DFT results

## ordered Ba₀.₅Sr₀.₅O₂ (#12)
DD-r2SCANH with spin-orbit coupling results
theoretical energy band gap: 6.26 eV

## C₄Nb₃Zr (#166)
r²SCAN results
theoretical energy band gap: 0.00 eV

## GeNb₃S₆ (#182)
r2SCAN+rVV10 results
theoretical energy band gap: 0.00 eV

## ordered Sn₀.₇₅Ge₀.₂₅S₂ (#164)
HSE06 results
theoretical energy band gap: 1.97 eV

## B₂MoS₄ (#174)
HSE06 results
theoretical energy band gap: 2.12 eV

## F₃₂Ge₆SnTcTi₄ (#8)
r2SCAN+rVV10 results
theoretical energy band gap: 1.81 eV

## TmRh2Ge2 (I4/mmm)
r²SCAN results
remark: 4f levels left out
theoretical energy band gap: 0.00 eV

## ZnIn₂Se₄ (zinc indium selenide) (#227)
HSE06 results
theoretical energy band gap: 1.19 eV
lab value: ZnIn2Se4 (phase not stated): band gap 1.82 eV (single crystal, photoelectric measurements)

## SrCN₂ (strontium cyanamide) (#205)
r2SCAN+rVV10 results
theoretical energy band gap: 4.79 eV

## Ba4HfTi3O12 (I4mm)
HSE06 results
theoretical energy band gap: 3.61 eV

## ordered CsIn₀.₅Al₀.₅O₂ (#82)
r²SCAN results
theoretical energy band gap: 3.56 eV

## Be₄N₄SrYb (#97)
HSE06 results
theoretical energy band gap: 1.56 eV

## ScSeS (P-1)
HSE06 results
theoretical energy band gap: 1.94 eV

## AlGeLiN₄Si (#82)
G0W0 with spin-orbit coupling results
theoretical energy band gap: 5.13 eV

## F₆Mg₂Ru (#136)
HSE06 results
theoretical energy band gap: 4.01 eV

## Be2SiC2 (P63cm)
HSE06 results
theoretical energy band gap: 2.92 eV

## Al₂As₃In₂LiSe₂ (#119)
HSE06 results
theoretical energy band gap: 1.82 eV

## ordered Ge₀.₆Si₀.₄ (#92)
HSE06 results
theoretical energy band gap: 1.89 eV
lab value: Ge0.6Si0.4 (alloy, amorphous): optical gap 1.53 eV (film, hydrogenated (about 10 at.% H), E04 gap (absorption 10^4 cm-1), photothermal deflection spectroscopy)

## N₄WZn₃ (#62)
HSE06 results
theoretical energy band gap: 3.57 eV
lab value: N4WZn3 (Pmn21): band gap 4.0 eV (powder, diffuse reflectance)

## Al₃Nb₂Os (#194)
r²SCAN results
theoretical energy band gap: 0.00 eV

## Ca₂Cl₆Ru (#12)
HSE06 results
theoretical energy band gap: 3.50 eV

## Ba5Sr2O5(O2)2 (P-1)
TASK results
theoretical energy band gap: 4.18 eV

## As₄Nd₃Ni₄ (#71)
r²SCAN results
remark: 4f levels left out
theoretical energy band gap: 0.00 eV

## Cr₄Mn₄Mo₄Si₂₃ (#5)
HSE06 results
theoretical energy band gap: 0.90 eV

## PbSnO4 (Pbcn)
HSE06 results
theoretical energy band gap: 0.90 eV

## double perovskite lanthanum magnesium titanate
HSE06 results
theoretical energy band gap: 5.01 eV

## CdZnS2 (Pmn21)
HSE06 results
theoretical energy band gap: 2.62 eV

## Ac₅NaSe₈ (#82)
HSE06 results
theoretical energy band gap: 2.72 eV

## Ba7Sr16MgFe16N32 (P1)
HSE06 results
theoretical energy band gap: 1.85 eV

## Li₂O₆PbTe (#146)
HSE06 results
theoretical energy band gap: 2.54 eV

## NpOTe (#129)
r²SCAN results
remark: without spin-orbit coupling
theoretical energy band gap: 0.00 eV

## WSiO5 (Pna21)
r²SCAN results
theoretical energy band gap: 2.41 eV